Calculated properties

According to DFT (PBEsol), RhYLiSb (space group F-43m) has an elastic stiffness coefficient c<sub>44</sub> of 68.91 GPa, a Poisson's ratio from the Hill-averaged bulk and shear moduli of 0.276, a polycrystalline longitudinal sound velocity of 4.913 km/s, a polycrystalline transverse sound velocity of 2.731 km/s and a Θ<sub>D</sub> (elastic) of 347.8 K.
At the rVV10 level, C<sub>10</sub>H<sub>2</sub>F<sub>2</sub>O<sub>2</sub>S<sub>2</sub> (space group C2/c) shows a calculated band gap E<sub>g</sub> of 1.0 eV.
At the DFT (PBEsol) level, Bi<sub>5</sub>InBa<sub>2</sub> (space group I4mm) (uniaxially strained by -3.6% along [110]) shows a density of electronic states g(E) within roughly 0.2 eV on either side of the Fermi level of 0.579 states/eV per atom, a strain energy per atom of 4.169 meV per atom and an applied uniaxial stress (σ > 0 for tension) of -1.086 GPa.
In experiments on LiH (Fm-3m), the shear modulus is 35 GPa (polycrystal, 298 K, 7Li isotope, ultrasound), the Young's modulus is 77.6 GPa (powder, ultrasonic pulse-echo), the C11 is 63.6 GPa (single crystal, ultrasonic sound velocity), the C12 is 15 GPa (single crystal, ultrasonic) and the C44 is 46.2 GPa (NaCl type, single crystal, 298 K, 7Li isotope, ultrasonic). According to WC, rock-salt LiH has an arithmetic mean of the Voigt and Reuss shear moduli of 46.30 GPa, a VRH Young's modulus of 98.88 GPa, an elastic stiffness coefficient c<sub>11</sub> of 91.69 GPa, an elastic stiffness coefficient c<sub>12</sub> of 11.36 GPa and an elastic stiffness coefficient c<sub>44</sub> of 50.91 GPa.
Measurements on GaNi2Fe (orthorhombic martensite) find a saturation moment per atom of 0.792 μB (5 K). At the PBEsol+SOC level, GaNi<sub>2</sub>Fe (space group P4/mmm) shows a net spin moment of 0.8 μ_B/atom.
At the DFT (PBEsol) level, Ti<sub>3</sub>ZrB<sub>2</sub> (space group Cm) shows a calculated band gap E<sub>g</sub> of 0.0 eV.
At the WC level, Al<sub>2</sub>ZnTa (space group I4/mmm) shows a cell volume per atom of 15 Å³/atom.
At the DFT-LDA level, AgCoBa<sub>2</sub>N (space group P4/mmm) shows a density of electronic states g(E) within roughly 0.2 eV on either side of the Fermi level of 0.442 states/eV per atom.